DFT results

LDA predicts that 4H-ZnS ((0001) plane strained biaxially by +0.5%) has a reciprocal of the direction-averaged inverse hole effective mass of 0.386 m_e, a strain energy E$_{s}$ of 0.391 meV/atom and a mean biaxial stress (tension positive) of 0.848 GPa. When unstrained ZnS (phase not stated) is measured, the hole mass is 0.58 m_e.
rev-vdW-DF2 predicts that cubic CsGeCl$_{3}$ [#221] (remark: without LO-TO splitting) has a highest optical phonon frequency at Γ of 109 cm⁻¹. When CsGeCl3 (R3m) is measured, the highest zone-centre phonon is 237 cm⁻¹ (powder, unpolarised Raman).
PET-OMat-S (machine-learned potential) predicts that Nb$_{2}$CPb [#194] (remark: without LO-TO splitting) has a highest optical phonon frequency at Γ of 597 cm⁻¹.
PET-MAD-S 1.6 (machine-learned potential) predicts that ordered Ta$_{0.5}$Nb$_{0.5}$Re [#10] has a V/N of 16.1 Å^3/atom.
PBE+D3(BJ) predicts that wurtzite GaAs ((0001) plane strained biaxially by +1.5%) has a V/N of 23.7 Å^3/atom. When unstrained GaAs (F-43m) is measured, the volume is 22.59 Å³/atom (diffraction).
PBEsol predicts that CdGa$_{2}$Se$_{4}$ [#82] (fixed CdGa$_{2}$S$_{4}$ cell) has an average distance from each atom to its closest neighbor of 2.397 Å and a Se-site bond length averaged over the 3 nearest neighbours of 2.439 Å.
PBE gives ScNi$_{5}$ [#191] an enthalpy of formation of -0.29 eV per atom.
SevenNet-l3i5 (machine-learned potential) gives HfTaCSi [#160] (remark: without LO-TO splitting) a highest optical phonon frequency at Γ of 549 cm⁻¹.
HSE06@PBE gives Hf3Si3N8 [R3] a theoretical band gap E$_{g}$ of 4.02 eV.
rigid-ion Morse (force field) predicts that anatase-type SnO$_{2}$ ((100) plane strained biaxially by -4.5%, remaining dimensions unchanged) has a strain energy E$_{s}$ of 77.38 meV/atom and a mean biaxial stress (tension positive) of -23.45 GPa.
PBE gives CuPt-ordered GaP$_{0.5}$As$_{0.5}$ (fixed Al$_{2}$PAs cell) a theoretical minimum direct energy gap of 0.746 eV. Experimentally, GaP0.5As0.5 (alloy, F-43m) has a smallest direct gap of 2.04 eV (polycrystal, 1e+17 carriers per cm³, 300 K, electroreflectance).
LDA predicts that In3AlSbAs3 [P3m1] has a theoretical band gap E$_{g}$ of 0.00 eV.